Simulation summary

crystal  space group  system  measured  functional  remark  result
rhombohedral BiAlO₃  -  (0001)-plane biaxial strain: +2%  -  GGA-PBEsol  -  volume per atom 11.3 Å³/atom
LuY2N3  P-3m1  -  -  GGA-PBEsol  -  crystal density 7.889 g cm⁻³; average nearest-neighbor distance 2.394 Å; a-axis lattice constant 3.396 Å; lattice parameter c 8.320 Å; mean distance between the lutetium site and the 6 closest atoms 2.373 Å
ordered GeS₀.₅Se₀.₅  Pmc2₁  (001)-plane biaxial strain: +3%  -  rev-vdW-DF2  -  volume per atom 23.2 Å³/atom
YScO3  P63/mmc  -0.8% uniaxial strain along [1-100]  -  HSE06 hybrid DFT  -  calculated lowest direct bandgap 4.899 eV
MnPSe₃ (manganese phosphorus triselenide)  -  nanosheet  -  LDA (VWN)  -  net magnetization 0.36 μ_B/atom
delafossite ScCuO₂  R3̄m  -  optical gap = 3.88 eV (3-layer polytype, powder, UV-vis absorption spectra)  GW (G0W0@PBE)  -  calculated band gap E_g 3.56 eV
Ta₅HfC₆  P3̄m1  -  -  GGA-PBE  -  heat of formation -0.72 eV atom⁻¹
ScCrH2  Pmmm  +1% uniaxial strain along [001]  -  MACE-MPA-0 (machine-learned potential)  -  E_strained − E_unstrained 0.296 meV/atom; longitudinal stress in uniaxial tension (+) or compression (−) 0.912 GPa
BaCaAsI  Pmm2  -  -  PET-OMat-S (machine-learned potential)  -  volume per atom 48.9 Å³/atom
ZrMoTe₈  P422  -  -  PET-OMat-S (machine-learned potential)  -  heat of formation -0.35 eV atom⁻¹
Mn₃Ta₄O₁₂F₂  R3̄m  -  -  PBE+U  -  volume per atom 13.4 Å³/atom
CdHgZn₂S₄  Cm  P = 6 GPa  -  GGA-PBE  -  calculated band gap E_g 0.98 eV
LiAgCo₂O₄  P6₃/mmc  -  -  PBE+U  -  net magnetization 0.00 μ_B/atom
Au₅Cu₃Sn₈  C2/m  (001)-plane biaxial strain: -1.5%  -  MACE-MPA-0 (machine-learned potential)  -  E_strained − E_unstrained 2.453 meV/atom; ⟨σ_∥⟩ (tension positive) -1.193 GPa
SnS₂ (tin disulfide)  -  nanosheet, -0.8% uniaxial strain along the shortest lattice vector  -  GGA-PBE  -  ionization potential 6.77 eV
Cu₂GaAlO₄  P3̄m1  -  -  GGA-PBEsol  doubtful  harmonic mean of the directional hole effective masses 4.045 m₀
Ba₂TiZrO₆  P4/mmm  uniaxially strained by -2% along [100]  -  r2SCAN meta-GGA  doubtful  harmonic mean of the directional hole effective masses 1.360 m₀
TaVSe₅  I4mm  P = 1.5 GPa  -  PW91  -  net magnetization 0.11 μ_B/atom
InGaB₂N₄  Amm2  -  -  GGA-PBEsol  -  volume per atom 9.2 Å³/atom
Zr2SbAs3S12  Pm  -  -  r2SCAN meta-GGA  -  volume per atom 29.2 Å³/atom
TiCo  P6̄m2  -  TiCo (Pm-3m): formation enthalpy = -82.6 kJ/mol (298 K, direct synthesis calorimetry)  GGA-PBE  -  heat of formation -0.03 eV atom⁻¹
2H-Si₀.₅Ge₀.₅  -  -  -  GFN1-xTB (tight binding)  -  calculated lowest direct bandgap 1.043 eV
SnGeSeTe  P4mm  -  -  r2SCAN meta-GGA  doubtful: it includes the strain energy of another functional's geometry  heat of formation -0.20 eV atom⁻¹
AgCuO₂  C2/m  (001)-plane biaxial strain: -3%  AgCuO2 (C2/m): a = 6.076, b = 2.809, c = 5.873 Å (neutron powder diffraction, on the paper's own axes)  GGA-PBE  -  lattice parameter b 2.737 Å; lattice parameter c 6.038 Å; average nearest-neighbor distance 1.919 Å; minimum first-shell distance around O 1.855 Å; longest center-to-vertex distance in the O coordination polyhedron 1.855 Å
6H-zinc sulfide  P6₃mc  -4.5% strain along the [0001] axis, no transverse cell relaxation  unstrained ZnS (6H, P63mc): band gap = 3.84 eV  HSE06@PBE  -  calculated lowest direct bandgap 3.253 eV
ordered Mg₀.₆Cd₀.₄O  Immm  -  -  PBE0+D3(BJ)  doubtful: the step to a band edge, which was taken from another method's bands, may not hold here  calculated band gap E_g 3.61 eV
IrCo  R3̄m  (0001)-plane biaxial strain: -0.75%  -  PW91  not the ground state  mean density of states in a window of roughly ±0.2 eV centred on E_F 1.463 states/eV per atom; mean Fermi velocity ⟨v_F⟩ 3.802 10⁵ m/s; DOS spin polarization near E_F -5.22 %; maximum local spin moment 1.328 μB
TiZrCN  P4/mmm  -  -  revTPSS  -  volume per atom 11.3 Å³/atom
GaAlPSb  Pmm2  -  -  PBE+D3(BJ)  doubtful: the gap is so narrow that the bands may be inverted  CBM effective mass 0.15 m₀
RuIrO4  Cmmm  -1.6% biaxial strain in the (010) plane  -  MACE-MPA-0 (machine-learned potential)  -  volume per atom 10.8 Å³/atom
CoNiGeSi  P21  +3.6% uniaxial strain along [010]  -  DFT-LDA  -  mean density of states in a window of roughly ±0.2 eV centred on E_F 0.454 states/eV per atom; E_strained − E_unstrained 7.579 meV/atom; longitudinal stress in uniaxial tension (+) or compression (−) 5.483 GPa
Ga3AlB2N6  Amm2  -  -  rev-vdW-DF2  -  CBM effective mass 0.35 m₀